Calculated properties

Within BEEF-vdW, Ge1 Pt1 Ta1 (space group P21/m) (constrained to the VPtGe lattice) is found to have a density of states within about 0.2 eV of the Fermi energy of 0.352 states/eV per atom.
Within WC, In1 Pd1 Rh1 Zn1 (space group F-43m) (constrained to the CdRhPdZn lattice) is found to have a density of states within about 0.2 eV of the Fermi energy of 0.483 states/eV per atom and an average electron speed at the Fermi level of 5.409 10⁵ m/s.
Within HSE12s, CaCu2Zn2 (space group I4/mmm) is found to have a density of states within about 0.2 eV of the Fermi energy of 0.331 states/eV per atom.
Within WC, Nb6Cr (space group C2/m) (+1% uniaxial strain along [100]) is found to have a density of states within about 0.2 eV of the Fermi energy of 1.292 states/eV per atom.
Within HSE06 hybrid DFT, Zr2ZnC (space group P63/mmc) is found to have a density of states within about 0.2 eV of the Fermi energy of 0.497 states/eV per atom.
Within SG4, Hf2V2CN2 (space group Imm2) is found to have a density of states within about 0.2 eV of the Fermi energy of 0.570 states/eV per atom.
Within HSE06 hybrid DFT, Ru3 V2 (space group I4/mmm) is found to have a density of states within about 0.2 eV of the Fermi energy of 0.455 states/eV per atom.
Within HSE06 hybrid DFT, Ag3 Cd1 (space group P-6m2) is found to have a density of states within about 0.2 eV of the Fermi energy of 0.219 states/eV per atom.
La2BiAs (space group R-3m) was studied in HSE06 hybrid DFT, where its density of states within about 0.2 eV of the Fermi energy equals 0.096 states/eV per atom.
Within MS0, Te1 Zr3 (space group Pm-3m) (constrained to the Ti3Te lattice) is found to have a density of states within about 0.2 eV of the Fermi energy of 0.978 states/eV per atom.
ordered Hf0.5Zr0.5Ni2B2 (space group Cmmm) (+1.2% [001]/[010] shear strain) was studied in GAM, where its density of states within about 0.2 eV of the Fermi energy equals 0.538 states/eV per atom, its energy relative to the unstrained structure equals 0.986 meV atom⁻¹ and its shear stress τ equals 2.668 GPa.
Within r²SCAN+rVV10, Au1 Ca1 Ge2 Pd1 (space group I-4m2) is found to have a density of states within about 0.2 eV of the Fermi energy of 0.417 states/eV per atom.
Within WC, perovskite strontium ferrate(IV) (+1.5% uniaxial deformation along [001]) is found to have a density of states within about 0.2 eV of the Fermi energy of 0.228 states/eV per atom, a near-E_F spin polarization of -28.40 % and a maximum local spin moment of 2.782 μ_B. Experiment gives SrFeO3 (Pm-3m) an ordered moment of 2.96 μB (for Fe, at 2 K, by neutron diffraction, on a single crystal).
Within DFT-LDA, C2 Hf1 (space group P6/mmm) (constrained to the HfB2 lattice) is found to have a density of states within about 0.2 eV of the Fermi energy of 0.293 states/eV per atom and an average electron speed at the Fermi level of 8.451 10⁵ m/s.
Within HSE06 hybrid DFT, hafnium monosulfide (HfS) (space group P63/mmc) is found to have a density of states within about 0.2 eV of the Fermi energy of 0.276 states/eV per atom and an average electron speed at the Fermi level of 5.132 10⁵ m/s.
Al4 Cu1 Mo1 (space group P4/mmm) was studied in DFT-LDA, where its density of states within about 0.2 eV of the Fermi energy equals 0.438 states/eV per atom.
Within DFT-LDA, Au1 Cu4 In1 (space group F-43m) is found to have a density of states within about 0.2 eV of the Fermi energy of 0.383 states/eV per atom.
Within HSE06 hybrid DFT, NbW2 (space group Fd-3m) is found to have a density of states within about 0.2 eV of the Fermi energy of 0.662 states/eV per atom.
In3 Ir2 Sc3 (space group P-62m) (constrained to the Ti3Ir2In3 lattice) was studied in vdW-DF-cx, where its density of states within about 0.2 eV of the Fermi energy equals 0.598 states/eV per atom.
Al1 B1 N1 P1 (space group Pmm2) (-1.2% uniaxial deformation along [001]) was studied in rSCAN, where its density of states within about 0.2 eV of the Fermi energy equals 0.148 states/eV per atom.
Pd1 Zn2 Zr3 (space group P4mm) was studied in vdW-DF2, where its density of states within about 0.2 eV of the Fermi energy equals 0.790 states/eV per atom.
W3VN4 (space group P3m1) was studied in vdW-DF2, where its density of states within about 0.2 eV of the Fermi energy equals 0.691 states/eV per atom, its near-E_F spin polarization equals 10.44 % and its maximum local spin moment equals 0.463 μ_B.
Within HSE06+D3(BJ), Pd5SnSe2 (space group I4/mmm) (-1.5% biaxial strain in the (001) plane) is found to have a density of states within about 0.2 eV of the Fermi energy of 0.262 states/eV per atom, an energy relative to the unstrained structure of 4.185 meV atom⁻¹ and a direction-averaged in-plane stress σ_ip (positive for tension) of -2.808 GPa.
Within r²SCAN+rVV10, Sc1 Ti1 W4 (space group F-43m) is found to have a density of states within about 0.2 eV of the Fermi energy of 0.716 states/eV per atom.
Al1 As1 Bi4 Ga4 (space group R3m) was studied in rev-vdW-DF2, where its density of states within about 0.2 eV of the Fermi energy equals 0.095 states/eV per atom.
Within DFT (PBEsol), Cu1 Ni2 Pd1 Sc4 (space group R-3m) ((10-10) biaxial strain, ε = -0.5%) is found to have a density of states within about 0.2 eV of the Fermi energy of 0.654 states/eV per atom, an energy relative to the unstrained structure of 0.445 meV atom⁻¹ and a direction-averaged in-plane stress σ_ip (positive for tension) of -0.938 GPa.
Al1 Au3 Zn2 (space group Cmmm) (pressure: 2.5 GPa) was studied in r²SCAN+SOC, where its density of states within about 0.2 eV of the Fermi energy equals 0.205 states/eV per atom.
Bi1 Hg1 Rb2 (space group Cmcm) was studied in HSE06 hybrid DFT, where its density of states within about 0.2 eV of the Fermi energy equals 0.491 states/eV per atom.
Nb1 Pd2 (space group Immm) (pressure: 4 GPa) was studied in DFT (PBEsol), where its density of states within about 0.2 eV of the Fermi energy equals 0.595 states/eV per atom and its average electron speed at the Fermi level equals 5.715 10⁵ m/s.
Hf4CuZn (space group P4/mmm) was studied in DFT (PBEsol), where its density of states within about 0.2 eV of the Fermi energy equals 0.726 states/eV per atom, its shear modulus (VRH average) equals 53.59 GPa, its Hill-averaged Young's modulus equals 140.4 GPa, its elastic stiffness constant C11 equals 191.5 GPa, its elastic stiffness constant C12 equals 79.90 GPa and its elastic stiffness constant C13 equals 103.8 GPa.
Nb2VSi2 (space group P4/mbm) was studied in MS-PBEl, where its density of states within about 0.2 eV of the Fermi energy equals 0.666 states/eV per atom.
Ta3NbRh4In2 (space group Amm2) (+0.8% biaxial strain in the (010) plane) was studied in OFR2, where its density of states within about 0.2 eV of the Fermi energy equals 0.738 states/eV per atom.